DFT results

Crystal & Space group & System & experiment & Theory & Result \\
\hline
MnP & Pnma & - & ordered moment 1.3 μB (for Mn) & revPBE & average DOS within approximately ±0.4 eV of the Fermi level 0.563 states/eV per atom; near-E$_{F}$ spin polarization -41.76 %; max. atomic spin moment m$_{s}$ 1.533 Bohr magnetons \\
Ni$_{2}$AgCu$_{3}$ & Pm & - & - & PET-OMat-S (machine-learned potential) & formation energy 0.10 eV/atom \\
4H-GeC & - & biaxially strained by -1% in the (0001) plane & - & HSE & computed VBM–CBM gap 3.09 eV \\
MgCdZn$_{2}$O$_{4}$ & Ima2 & - & - & SevenNet-0 (machine-learned potential) & incompressibility 107 GPa \\
PbFe2SnO6 & P4/mmm & - & - & SevenNet-0 (machine-learned potential) & incompressibility 128 GPa \\
ScInN2 & P4/mmm & - & - & GGA-PBE & crystallographic density D$_{x}$ 6.335 g/cm³; mean distance to the closest neighbouring atom 2.299 angstrom \\
Y$_{2}$O$_{3}$ & P2$_{1}$/m & biaxially strained by +0.75% in the (010) plane & unstrained Y2O3 (cubic, Ia-3): band gap 5.6 eV & DFT-LDA & computed smallest direct gap 2.636 eV \\
MgZn$_{6}$O$_{7}$ & C2/m & uniaxial strain ε = +2.4% along [010] & - & MACE-MPA-0+D3(BJ) (machine-learned potential) & volume per atom 10.0 Å³/atom \\
GeSi$_{4}$C$_{5}$ & R3m & - & - & GGA-PBE & m$_{h}$* (harmonic average over directions) 0.584 m0 \\
Ag$_{5}$Cl$_{3}$Br$_{2}$ & Immm & - & - & GFN1-xTB (tight binding) & volume per atom 23.1 Å³/atom \\
Zr$_{4}$Al$_{3}$ & P6/mmm & biaxially strained by +2.4% in the (0001) plane & - & GGA-PBEsol & volume per atom 20.0 Å³/atom \\
TiC & P6$_{3}$/mmc & biaxially strained by +1% in the (10-10) plane & - & PET-OMat-S (machine-learned potential) & strain energy E$_{s}$ 2.052 meV/atom; mean biaxial stress (tension positive) 2.810 GPa \\